At the r2SCAN+rVV10 level, Ba2CeAs2H2 in R-3m shows an enthalpy of formation of -1.1 eV per atom.
At the VASP (PBEsol) level, MoSe₂ doped to 10^19.3 cm⁻³ with niobium and grown at 800 °C with the anion chemical potential a fraction 0.75 of the way from the anion-poor to the anion-rich limit (remark: an upper limit) shows a compensating charge density (log10 of the value in cm⁻³) of 12.
According to HSE (25% exact exchange in Si, 33% in Ge), germanium doped with 10^20.5 gallium atoms/cm³ and 10^20.15 antimony atoms/cm³ at a growth temperature of 900 °C has an acceptor energy level of 0.00983 eV.
According to r2SCAN+rVV10, against HSE06's band edges, interstitial H in CsCuAu2S2 in C2/m has a donor energy level below the bottom of the conduction band of 1.48 eV, an acceptor energy level EA measured from the top of the valence band of 1.33 eV and a min(ET − EV, EC − ET) for the deepest defect level of 0.74 eV.
In the lab, Al4Ba (I4/mmm) shows a formation enthalpy of -28 kcal/mol (298 K). At the DFT-PBEsol level, Al₄Ba in I4/mmm, tetragonal (compare: mixture) shows a volume V from the PBE functional revised for solids (PBEsol) of 22.93 Å3/atom and an energy of formation ΔEf (GGA-PBEsol) of -0.247 eV per atom.
According to r2SCAN+rVV10, K2SrO2 in P-3m1 has a volume of 19 Å3/atom.
In experiments on WSi2 (I4/mmm), the density is 9.88 g/cm³ (tetragonal MoSi2 type). At the DFT-PBE level, tetragonal tungsten silicide in I4/mmm, tetragonal shows a mass density of 9.72 g/cm3, an E_hull (compound itself excluded from the hull) of -250 meV/atom, a cohesion energy of 6.18 eV per atom and a DOS at the Fermi level of 0.08 per eV per atom.
At the DFT-r2SCAN level, Mo₆ScS₈ in R-3, rhombohedral shows a mass density of 5.47 g/cm3, a cohesion energy of 5.08 eV per atom and a DOS at the Fermi level of 0.323 per eV per atom.
According to VASP (PBEsol), as-grown Si:B (B concentration 10^18 cm⁻³, growth at 1100 °C) has a common logarithm of the number of holes per cubic centimeter of 17.96, an acceptor energy level of 0.0263 eV and a supersaturation expressed as a chemical potential difference of -0.718 eV.
At the DFT-PBEsol level, nickel digermanide in Cmce, orthorhombic shows a volume of 15 Å3/atom.
According to PET-MAD, the NiTbSi₃ (1 3 1) surface in Cmmm, orthorhombic has a ΔE_ads of undissociated CO (relaxed and computed with an ML potential) of -1.97 eV.
According to r2SCAN+U, Co₂K₂O₃ in C2, monoclinic has a magnetic moment of 0.0 Bohr magnetons per atom.
According to DFT-r2SCAN, the (001) surface of LiScC in P4/nmm has a work function Φ of 3.5 eV.
According to DFT-PBE, the (101) surface of SrAg2Si2 in I4/mmm has a surface energy γ of 0.9 J m-2.
According to DFT-r2SCAN, SnMgLa in Pnma, orthorhombic has a magnetic moment of 0.3 Bohr magnetons per atom.
At the DFT code (PBEsol) level, WSe2: monolayer WSe2 with 1 Au, 1 F and 2 W added, and 3 Se removed, structure 47b8dd shows an E_rel (start = 0) of -4.00 eV.
As measured, Cd (hcp (A3), P63/mmc) has a work function of 4.04 eV (photoelectric). At the DFT-r2SCAN level, the hcp elemental cadmium (0001) surface shows a work function Φ of 3.9 eV.
According to VASP (PBEsol with hybrid band edges), GaSe doped to 10^18.1 cm⁻³ with cadmium and grown at 700 °C with the anion chemical potential a fraction 1 of the way from the anion-poor to the anion-rich limit has a common logarithm of the number of holes per cubic centimeter of 16.64, a log₁₀ solid solubility (cm⁻³) of 17.09 and a supersaturation expressed as a chemical potential difference of 0.345 eV.
According to DFT-r2SCAN, the Mo₅N₆ (10-10) surface in P6₃/mcm, hexagonal has a surface energy γ of 2.8 J m-2.
At the DFT-r2SCAN level, LiKSiF₆ in P6₃mc, hexagonal shows an enthalpy of formation of -3.4 eV per atom.
Experiment gives GaP (F-43m) a volume of 20.24 Å³/atom (diffraction). At the DFT-r2SCAN level, gallium monophosphide shows a volume of 20 Å3/atom.
According to LDA against the same mixture, Co₄LaB₄ in P4₂/n, tetragonal (compare: mixture) has a LDA decomposition energy (compound minus competing-phase mixture) of -131 meV/atom.
At the DFT-r2SCAN level, PdCaSb in F-43m, cubic shows a mass density of 6.14 g/cm3, a cohesion energy of 3.81 eV per atom and a DOS at the Fermi level of 0.738 per eV per atom.
According to the study of a defect (r2SCAN, against HSE06's band edges), H in an interstitial position in Re₃Tl₂Se₆ in C2/c, monoclinic has an E_f(H_i⁺, EF = E_VBM) of 0.91 eV and a defect formation energy (DFE) with EF at the center of the band gap, under defect-favoring growth conditions of 1.32 eV.
At the DFT-r2SCAN level, ZnPt₂Zr in Fm-3m, cubic shows a magnetic moment of 0.0 Bohr magnetons per atom.
At the DFT-HSE06 level, SnRbTeCl in Pmm2, orthorhombic shows a volume of 36 Å3/atom.
According to PBEsol energies in the five-frequency model, Pb in Ag at 500 °C and −1.5 GPa (remark: positive pressure is hydrostatic tension) has an activation energy of diffusion of the solute of 1.68 eV.
According to DFT-HSE06, thorium nitride fluoride in R-3m, rhombohedral has a magnetic moment of 0.0 Bohr magnetons per atom.
According to DFT-HSE06, AlGaSeS₂ in R-3m, rhombohedral has a theoretical lowest direct bandgap of 2.81 eV.
At the DFT-PBE level, the (20-21) surface of NiCuBe6 in P-6m2 (no spin) shows a surface energy γ of 2.0 J m-2.
According to BEEF-vdW, ordered Mg₀.₂₅Cd₀.₇₅S in P-43m, cubic has a mass density of 3.42 g/cm3.
At the VASP (PBE) level, a wurtzite (2H) GaN layer 8 µm thick with a dopant density of 4 × 10^15 cm^-3 shows an electrical breakdown voltage of 1200 V, a log10 of the tunneling current at the breakdown voltage of -2.69 A/cm² and a threshold energy for hole-initiated impact ionization of 3.05 eV.